Computed values

Compound & Space group & Case & observed & Method & Remark & Result \\
\hline
InAsO$_{3}$ & R3m, rhombohedral & - & - & r²SCAN & - & computed lowest direct bandgap 3.88 eV \\
Y$_{2}$Co$_{2}$Zn & Immm, orthorhombic & - & - & r²SCAN & - & net magnetic moment μ 0.42 Bohr magnetons per atom \\
LuMoO$_{4}$ & P$\bar{1}$, triclinic & - & - & r²SCAN with independent particles and HSE06's gap, at long wavelengths & - & Δn(ω→0) in the IPA 0.452; independent-particle refractive index in the long-wavelength limit 2.39 \\
SrNb2O4 & Pbcm & - & - & r²SCAN+rVV10 & - & cell volume per atom 13.3 Å³/atom \\
ScAlCO & R$\bar{3}$m, rhombohedral & temperature: 300, carriers: holes, doping: 19 & - & r²SCAN & - & p-type power factor anisotropy at 300 K (AMSET, best-axis peak over worst-axis value at the same doping) 378.8; dimensionless figure of merit at 300 K, optimized over hole concentration, for an assumed phonon thermal conductivity 0.52; DP constant for holes 4.8 eV; optical dielectric constant (AMSET input) 7.8; total (electronic + ionic) dielectric constant passed to AMSET 21.8 \\
ZnHfN$_{2}$ & Pna2$_{1}$, orthorhombic & - & - & r²SCAN & - & net magnetic moment μ 0.00 Bohr magnetons per atom \\
SrBiO$_{2}$Cl & Cmcm, orthorhombic & - & band gap = 3.5 eV (powder) & HSE & - & computed lowest direct bandgap 4.64 eV \\
Sc$_{2}$VIr$_{5}$B$_{2}$ & P4/mbm, tetragonal & - & - & r²SCAN & - & bulk modulus B$_{0}$ 252 GPa \\
TiNb$_{3}$O$_{6}$ & R$\bar{3}$, rhombohedral & - & - & r²SCAN & - & E$_{form}$ -2.80 eV/atom \\
zinc silicate phase III & - & - & - & r²SCAN & - & mean sound velocity (Debye average) 3.35 km s⁻¹; fastest elastic wave speed in any crystal direction 6.01 km s⁻¹; speed of the slowest acoustic mode in its slowest direction 2.57 km s⁻¹; longitudinal acoustic impedance of the polycrystalline aggregate 24.3 MRayl; Cahill minimum thermal conductivity κ$_{min}$ at 300 K 1.05 W m⁻¹ K⁻¹ \\
Al$_{2}$TeS$_{2}$ & I4$_{1}$md, tetragonal & - & - & strained cells' levels (r²SCAN, without spin-orbit coupling) & - & DP constant for holes 0.9 eV \\
Fe$_{2}$Co$_{2}$Ge & R$\bar{3}$m, rhombohedral & - & - & G₀W₀@PBEsol & - & electron lifetime at 2 eV (G0W0 on PBEsol) 2.8 fs; PBEsol+G₀W₀ inelastic mean free path (IMFP) of 2 eV electrons 1.8 nm; PBEsol+G₀W₀ inelastic mean free path (IMFP) of 5 eV electrons 1.0 nm; G0W0/PBEsol hot-hole lifetime at 2 eV 3.9 fs; hole inelastic mean free path at 2 eV (G0W0 on top of PBEsol) 0.4 nm; majority-to-minority electron IMFP ratio λ↑/λ↓ at 2 eV from G₀W₀ with a PBEsol starting point 7.3 \\
KY(SeO$_{3}$)$_{2}$ & Pnma, orthorhombic & - & - & r²SCAN & - & E$_{form}$ -1.94 eV/atom \\
Ba4ZrRu3O12 & R-3m & - & - & r²SCAN & - & cell volume per atom 14.1 Å³/atom \\
BaAg$_{4}$Te$_{3}$ & P4/mmm, tetragonal & - & - & r²SCAN+rVV10 & - & theoretical density 7.28 g/cm^3; E$_{hull}$ (compound itself excluded from the hull) 47 meV/atom; crystal binding energy relative to isolated atoms 3.36 eV/atom \\
hexagonal Al$_{4}$SiC$_{4}$ & - & - & - & a photodiode's simulation (drift-diffusion, with HSE06's gap and carriers and r²SCAN+rVV10's spectrum) & - & bandwidth-efficiency product 0.00 GHz; photodiode quantum efficiency (QE) at 850 nm 0.00 % \\
ZnAlSbTe & R3m & - & - & PBEsol, with HSE06's band energies & - & magnitude of the thermoelectric power α for electron doping of 10¹⁸ cm⁻³ within that model 240 μV/K; conduction-band density-of-states mass from the HSE06 band structure 0.17 m₀ \\
Cd2SbBr & I-42d & - & - & strained cells' stresses (r²SCAN) & - & longitudinal elastic modulus (AMSET input) 38 GPa \\
SrCo$_{2}$(PO$_{4}$)$_{2}$ & P$\bar{3}$, trigonal & - & - & r²SCAN+U & - & cell volume per atom 14.4 Å³/atom \\
CuPdSbS$_{3}$ & P2$_{1}$2$_{1}$2$_{1}$, orthorhombic & - & - & AMSET without the carriers' screening of phonons (r²SCAN's bands fitted to HSE06's, with spin-orbit coupling) & - & μ$_{p}$ at 600 K from AMSET 16 cm2/V·s; (S²σ)_max for hole doping (AMSET, T = 600 K) 19.2 μW/(cm K²); S (AMSET, p = 10¹⁹ cm⁻³, T = 600 K) 457 μV/K; dimensionless figure of merit at 600 K, optimized over hole concentration, for an assumed phonon thermal conductivity 0.76; μ$_{h}$ (AMSET, 600 K, second-best axis) 14 cm2/V·s; hole POP scattering rate at 600 K (undoped crystal) 100.4 per ps \\
Mg$_{2}$Si$_{2}$As$_{3}$P & C2, monoclinic & - & - & r²SCANh & - & E$_{form}$ -0.46 eV/atom \\
LaBiSe & P4/nmm & - & - & r²SCAN & - & cell volume per atom 29.8 Å³/atom \\
Sn$_{4}$TeS$_{3}$ & Pm, monoclinic & temperature: 600, bands: hse06, carriers: electrons, doping: 19 & - & AMSET without the carriers' screening of phonons (r²SCAN's bands fitted to HSE06's, with spin-orbit coupling) & - & Seebeck coefficient calculated with AMSET at 600 K and an electron concentration of 10¹⁹ cm⁻³ -374 μV/K; AMSET-calculated power factor (PF) at 600 K, maximised over electron concentration 30.8 μW/(cm K²); (S²σ)_max along the best-performing axis (n-type, T = 600 K, AMSET) 56.5 μW/(cm K²); AMSET peak σS² along the most favourable axis divided by σS² along the least favourable axis at equal n-type doping and 600 K 2.6; peak n-type ZT at 600 K with an assumed lattice thermal conductivity 0.69 \\
lithium diselenide & P$\bar{1}$, triclinic & - & - & r²SCAN & - & E$_{form}$ -1.02 eV/atom \\
Mg$_{2}$Ga$_{2}$Te$_{5}$ & C2, monoclinic & - & - & HSE & - & cell volume per atom 33.2 Å³/atom \\
Sr$_{5}$(AsO$_{4}$)$_{3}$F & P6$_{3}$/m, hexagonal & - & - & r²SCAN, averaged at 300 K, over all directions & - & direction-averaged hole mass 13.66 m₀ \\
HgCd4Te5 & I-4 & temperature: 300 & - & r²SCAN+rVV10 & - & lattice thermal conductivity along [001] at 300 K obtained by solving the BTE with r2SCAN force constants 1.26 W m⁻¹ K⁻¹ \\
Cu5GeP & P4/mmm & (101) surface & - & r²SCAN & perhaps lowered by a distortion & surface energy σ 0.92 J/m2 \\
Hf$_{3}$SnO$_{8}$ & P1, triclinic & temperature: 300, mass of: Sn, mass: 178.5 & - & Boltzmann equation in r²SCAN, with Sn's mass set to 178.5 & - & wave-like tunneling fraction of the lattice thermal conductivity at 300 K from the Boltzmann transport equation in r2SCAN with the mass of one element altered 4.62 %; four-phonon contribution to the total scattering rate of heat-carrying phonons at 300 K with one element's mass modified (BTE, r2SCAN) 4.0 %; phonon MFP at 50% κ$_{L}$ accumulation at 300 K from the r2SCAN BTE with the atomic mass of one element modified 40.2 nm; κ$_{L}$ along a at 300 K (BTE, r2SCAN, one element's mass modified) 7.66 W m⁻¹ K⁻¹; r2SCAN lattice thermal conductivity κ$_{lat}$ in the b direction at 300 K from the Boltzmann transport equation with one element's mass altered 7.42 W m⁻¹ K⁻¹; κ$_{L}$ along c at 300 K (r2SCAN BTE, mass of one atomic species changed) 6.08 W m⁻¹ K⁻¹ \\
Tc$_{5}$Si$_{3}$ & I4/mcm, tetragonal & (101) slab & - & r²SCAN & - & vacuum work function 4.83 eV \\
SrRhP & P213 & - & - & r²SCAN & - & spin polarization P of the electric current (P < 0 for minority spin) 0.00 %; minimum plasma frequency over all directions 2.43 eV; max. eigenvalue of the ω$_{p}$ tensor 2.43 eV; resistivity–mean free path product 39.4 10⁻¹⁶ Ω m²; resistivity–mean free path product along the most favorable axis 39.4 10⁻¹⁶ Ω m²; ρ$_{0λ}$ along the worst transport axis 39.4 10⁻¹⁶ Ω m² \\
Sr$_{2}$Ti$_{3}$O$_{8}$ & Cmmm, orthorhombic & - & - & r²SCANh & - & optical permittivity ε$_{opt}$ 5.47; frequency of the softest optical mode at the Brillouin-zone center -262 1/cm; ω$_{max}$(Γ) with LO–TO splitting 831 1/cm \\